First-principles data

Compound & Symmetry & Case & lab value & Method & Remark & Result \\
\hline
NiAs-type MoN & - & -3% uniaxial strain along [0001] & unstrained MoN (P63mc): volume = 10.01 Å³/atom (diffraction) & PBEsol & - & volume per atom 10 Å3/atom \\
TiCrCN & Pmmm, orthorhombic & +1.5% shear strain between [010] and [001] & - & r2SCAN & - & mean density of states in a window of roughly ±0.4 eV centred on E_F 0.072 states/eV per atom; maximum atom-resolved spin moment 2.531 Bohr magnetons \\
ordered Hf₀.₇₅Zr₀.₂₅O₂ & Pmm2, orthorhombic & +1.5% biaxial strain in the (010) plane & - & r²SCAN+rVV10 & - & theoretical min. direct gap 5.029 eV \\
TiSiN2O & Cc & - & - & LDA & doubtful & electron band mass 3.61 m_0 \\
Pb₆C₅Ge & Pmm2, orthorhombic & - & - & SCAN & - & mean density of states in a window of roughly ±0.4 eV centred on E_F 0.114 states/eV per atom \\
SnNbS₄ & - & ultrathin sheet & - & PBE & - & workfunction 5.7 eV \\
HgTe & P6₃/mmc, hexagonal & - & - & r2SCAN & - & relative energy vs. the P3221 polymorph 106.4 meV/atom; mean magnitude of the group velocity on the Fermi surface 2.604 10⁵ m/s \\
Na4HgP2 & R-3m & - & - & PBEsol & doubtful & total (electronic + ionic) dielectric constant 10 \\
HgSO4 & F-43m & at 2 GPa & - & PBE+SOC & doubtful & reciprocal of the direction-averaged inverse hole effective mass 7.180 m_0 \\
moissanite-6H (SiC) & - & - & band gap = 3.05 eV (6H, 298 K) & HSE06 & - & theoretical band gap 2.9 eV \\
NiPtFe₂ & P4mm, tetragonal & - & - & PBEsol & - & volume per atom 12 Å3/atom \\
SnGe3Se4 & - & sheet, -0.8% biaxial strain in its plane & - & PBE+SOC & - & electron band mass 0.18 m_0 \\
AlScO₃ & R3̄, rhombohedral & - & AlScO3 (perovskite, Pnma): longitudinal speed of sound = 10.08 km/s (isotropic aggregate value), transverse speed of sound = 5.72 km/s (isotropic aggregate) & WC & - & single-crystal elastic constant C33 320.7 GPa; single-crystal elastic constant C44 107.5 GPa; Poisson's ratio (Voigt–Reuss–Hill average) 0.292; aggregate compressional wave velocity V_P 9.281 km/s; transverse sound velocity v_t of the polycrystalline aggregate 5.032 km/s; Debye characteristic temperature from elastic data 774.6 K \\
Mo₄Cr₂NbHf & P4/mmm, tetragonal & -1% uniaxial strain along [001] & - & r2SCAN & - & strain energy 1.463 meV/atom; uniaxial stress (tension positive) -3.053 GPa \\
PbCu₂GeS₄ & I4̄, tetragonal & +1.2% biaxial strain in the (001) plane & unstrained PbCu2GeS4 (phase not stated): band gap = 1.55 eV (trigonal) & LDA & - & theoretical band gap 0.5 eV \\
Zr₂HfSiS₈ & P4̄m2, tetragonal & - & - & PBE & - & volume per atom 20 Å3/atom \\